vdW-DF-cx run on BaPbAl4Te8 in P422, +3% biaxial strain in the (001) plane, other dimensions held finished: calculated band gap = 1.58 eV
HSE06@PBE run on sodium platinum hydride (Na2PtH6) in Fm-3m, no. 225, +2% biaxial strain in the (001) plane finished: calculated band gap = 4.39 eV
GLLB-SC run on scandium aluminate (ScAlO3) in R32, no. 155 finished: calculated band gap = 7.70 eV
optB88-vdW run on Ti2Pt3Se10 in P-3m1, -1.2% biaxial strain in the (0001) plane finished: calculated band gap = 0.00 eV
HSE06@PBE run on phosgenite-type Pb2CO3Br2, at 5 GPa finished: calculated band gap = 3.68 eV
RPBE run on lanthanum silicide (La3Si2) in P4/mbm, no. 127, -1.5% biaxial strain in the (110) plane finished: calculated band gap = 0.00 eV
r²SCAN run on NbTiV2O8 in Pm finished: calculated band gap = 0.00 eV
GGA-PBE run on GeSiO4 in Cc, no. 9, +1.6% biaxial strain in the (001) plane finished: calculated band gap = 4.11 eV
WC run on NiAs-type MoN in P63/mmc, +1% uniaxial strain along [0001], other dimensions held finished: calculated band gap = 0.00 eV [observed: unstrained MoN (P63mc): band gap 0 eV (a metal, no gap)]
PBE0@PBE run on cadmium fluoride (CdF2) in P42/mnm, no. 136, +1.2% biaxial strain in the (001) plane finished: calculated band gap = 5.66 eV [observed: unstrained CdF2 (cubic fluorite, Fm-3m): band gap 8.0 eV]
PBE0 run on TaTi2VO8 in Cm finished: calculated band gap = 2.99 eV
HSE06@PBE run on Cs2AlGaS4 in C2, -2.4% biaxial strain in the (001) plane finished: calculated band gap = 4.39 eV
PBE0@PBE run on WMoS2Se2 in Cm, no. 8, +1% biaxial strain in the (100) plane, other dimensions held finished: calculated band gap = 1.79 eV [observed: WMoS2Se2 (alloy, P63/mmc): optical gap 1.74 eV (nanostructure, UV-Vis absorbance)]
RPBE run on intermetallic AgCu2Bi in F-43m, no. 216, on the lattice of AgCu2Sn finished: calculated band gap = 0.00 eV
revPBE run on silicon-I finished: calculated band gap = 0.65 eV [observed: band gap 1.14 eV (diamond)]
LDA run on Zn5S3Se2 in Cm, no. 8, +3% uniaxial strain along [001] finished: calculated band gap = 1.26 eV